Simulation summary

Formula & Space group & System & Method & Mean atomic volume [A^3/atom] & experiment \\
\hline
ZnPt2Ga & I4/mmm & - & DFT-PBEsol & 14.2 & - \\
Ta2Ru & P-3m1, #164 & - & DFT-HSE06 & 16.2 & - \\
ordered Sn0.25Ge0.125Si0.625 & Pmm2, #25 & - & HISS & 23.3 & - \\
Nb & Cccm, #66 & - & GFN1-xTB (tight binding) & 19.8 & Nb (Im-3m): volume 17.98 Å³/atom (diffraction) \\
LiIBr2 & P6_3/mmc, #194 & -1% uniaxial strain along [1-100] & DFT-r2SCAN & 31.3 & - \\
TaVSi2 & P2/m & - & DFT-PBEsol & 14.1 & - \\
Li2SrGeS4 & I-42m, #121 & - & PET-MAD-S 1.6 (machine-learned potential) & 21.0 & volume 20.73 Å³/atom (293 K, diffraction) \\
ZrOHI & R-3m, #166 & at 8 GPa & rVV10 & 14.8 & - \\
Ti3ZnAl2 & Cmmm & - & DFT (LDA) & 15.0 & - \\
ScCoSi & P4/nmm, #129 & - & DFT-HSE06 & 15.0 & - \\
Ti4RuAlC2 & P-6m2, #187 & - & r2SCAN+SOC & 13.2 & - \\
CoAuCu & P3m1, #156 & +3% biaxial strain in the (11-20) plane & DFT-r2SCAN & 14.3 & - \\
Cu2SiSeS3 & P1 & - & DFT-r2SCAN & 19.5 & - \\
Pb4SnTe5 & R-3m, #166 & - & GFN1-xTB (tight binding) & 29.2 & - \\
Ca4OS3 & Pmn21 & - & PET-MAD-S 1.6 (machine-learned potential) & 25.2 & - \\
Ru2CuAl3 & Cmmm, #65 & at 7.5 GPa & DFT-PBEsol & 12.6 & - \\
PdAuIn2 & P4/mmm, #123 & at 15 GPa & DFT-PBEsol & 16.6 & - \\
LaCu2BiO2Se2 & P4mm & - & MS-B86bl & 17.8 & - \\
YNiHgSi2 & I-4m2 & - & LAK & 17.8 & - \\
Ca2H2O2ClBr & P3m1 & - & DFT-r2SCAN & 16.6 & - \\
GaCl3 & R-3, #148 & at 3 GPa & rVV10 & 21.1 & GaCl3 (C2/m) at ambient pressure: volume 29.31 Å³/atom (diffraction) \\
ZrV2Ru3 & P4/mmm, #123 & - & DFT-r2SCAN & 14.8 & - \\
Heusler YPd2Sn & - & at 10 GPa & DFT-PBEsol & 17.5 & YPd2Sn (Fm-3m) at ambient pressure: volume 18.81 Å³/atom (diffraction) \\
Mg3BN3 & P4/mmm, #123 & at 10 GPa & DFT-r2SCAN & 9.9 & Mg3BN3 (P63/mmc) at ambient pressure: volume 12.46 Å³/atom (diffraction) \\